{"compound": "CsScP₂Se₆", "space_group": "P312, #149", "method": "r²SCAN+rVV10", "G [GPa]": 8, "modulus of elasticity [GPa]": 20}
{"compound": "Ni₃Ga₃Si₄", "space_group": "Im3̄m, #229", "method": "r²SCAN", "G [GPa]": 63, "modulus of elasticity [GPa]": 166}
{"compound": "LuI3", "space_group": "R-3c", "method": "r²SCAN", "G [GPa]": 14, "modulus of elasticity [GPa]": 34}
{"compound": "YGe₃", "space_group": "Cmcm, #63", "method": "LDA", "G [GPa]": 61, "modulus of elasticity [GPa]": 148}
{"compound": "Re2IrB6", "space_group": "Cmcm", "method": "r²SCAN", "G [GPa]": 239, "modulus of elasticity [GPa]": 581}
{"compound": "BCAO", "space_group": "R3̄, #148", "method": "r²SCAN+U", "G [GPa]": 41, "modulus of elasticity [GPa]": 102}
{"compound": "chromium vanadate", "space_group": "Cc, #9", "method": "r²SCAN+U", "G [GPa]": 80, "modulus of elasticity [GPa]": 202}
{"compound": "cubic BaZrO3", "space_group": "Pm-3m", "method": "r²SCAN+rVV10", "G [GPa]": 103, "modulus of elasticity [GPa]": 256, "experiment": "shear modulus 97.2 GPa (polycrystal, 96% dense, 298 K), Young's modulus 240.5 GPa (polycrystal, 96% dense, 298 K)"}
{"compound": "Lu₃CdO", "space_group": "Pm3̄m, #221", "method": "r²SCAN", "G [GPa]": 66, "modulus of elasticity [GPa]": 161}
{"compound": "Zr₄P₃Te₂", "space_group": "P3̄m1, #164", "method": "r²SCAN+D4", "G [GPa]": 32, "modulus of elasticity [GPa]": 81}
{"compound": "HfCu₄Si₂", "space_group": "P4₂/mnm, #136", "method": "r²SCAN", "G [GPa]": 71, "modulus of elasticity [GPa]": 186}
{"compound": "Sr2AuScO4", "space_group": "I4/mcm", "method": "r²SCAN", "G [GPa]": 24, "modulus of elasticity [GPa]": 67}
{"compound": "Cr₃Co₂SiN", "space_group": "Fd3̄m, #227", "method": "r²SCAN", "G [GPa]": 141, "modulus of elasticity [GPa]": 342}
{"compound": "spinel cadmium orthosilicate", "method": "r²SCAN", "G [GPa]": 59, "modulus of elasticity [GPa]": 160}
{"compound": "As2TeO8", "space_group": "Cc", "method": "r²SCAN+rVV10", "G [GPa]": 83, "modulus of elasticity [GPa]": 202}
{"compound": "Fe₃Co₉Si₄", "space_group": "I4/mmm, #139", "method": "r²SCAN", "G [GPa]": 120, "modulus of elasticity [GPa]": 308}
{"compound": "Cd₂GeSiP₄", "space_group": "I4̄, #82", "method": "r²SCAN", "G [GPa]": 41, "modulus of elasticity [GPa]": 104}
{"compound": "lanthanum gadolinium oxide", "space_group": "Pna2₁, #33", "method": "r²SCAN", "G [GPa]": 55, "modulus of elasticity [GPa]": 145}
{"compound": "CoNi₈", "space_group": "I4/mmm, #139", "method": "r²SCAN", "G [GPa]": 111, "modulus of elasticity [GPa]": 285}
{"compound": "TiMn₃As₄", "space_group": "P6₃/mmc, #194", "method": "r²SCAN", "G [GPa]": 54, "modulus of elasticity [GPa]": 129}
{"compound": "Mg₃Zr₉C₂N₁₀", "space_group": "Cmmm, #65", "method": "r²SCAN", "G [GPa]": 178, "modulus of elasticity [GPa]": 427}
{"compound": "Zn₂SiAs₂Se", "space_group": "I4̄m2, #119", "method": "r²SCAN", "G [GPa]": 40, "modulus of elasticity [GPa]": 102}
{"compound": "Na₃CaFe₂(PO₄)₃", "space_group": "R3̄c, #167", "method": "r²SCAN+U", "G [GPa]": 29, "modulus of elasticity [GPa]": 79}
{"compound": "Cu₆Sn₅", "space_group": "C2/c, #15", "method": "r²SCAN", "G [GPa]": 42, "modulus of elasticity [GPa]": 110, "experiment": "shear modulus 35.9 GPa (ultrasonic pulse-echo), Young's modulus 112.3 GPa (η, monoclinic)"}
{"compound": "Ta₉Mo₂Tc₉", "space_group": "Pmmm, #47", "method": "r²SCAN", "G [GPa]": 140, "modulus of elasticity [GPa]": 358}
{"compound": "Na₄TeI₂", "space_group": "I4/mmm, #139", "method": "r²SCAN+rVV10", "G [GPa]": 7.8, "modulus of elasticity [GPa]": 20}
{"compound": "MnNi₄Be₃", "space_group": "P4/mmm, #123", "method": "r²SCAN", "G [GPa]": 116, "modulus of elasticity [GPa]": 288}
{"compound": "LiGe", "space_group": "P4/mmm, #123", "method": "r²SCAN", "G [GPa]": 38, "modulus of elasticity [GPa]": 93}
{"compound": "MoTeO₆", "space_group": "R3̄, #148", "method": "r²SCAN", "G [GPa]": 104, "modulus of elasticity [GPa]": 216}
{"compound": "Li2Rh", "space_group": "P6/mmm", "method": "r²SCAN", "G [GPa]": 29, "modulus of elasticity [GPa]": 76}
{"compound": "güggenite (Cu₂MgO₃)", "method": "r²SCAN+U", "G [GPa]": 70, "modulus of elasticity [GPa]": 174}
{"compound": "Lu5Co3", "space_group": "P4/ncc", "method": "GGA-PBEsol", "G [GPa]": 30, "modulus of elasticity [GPa]": 80}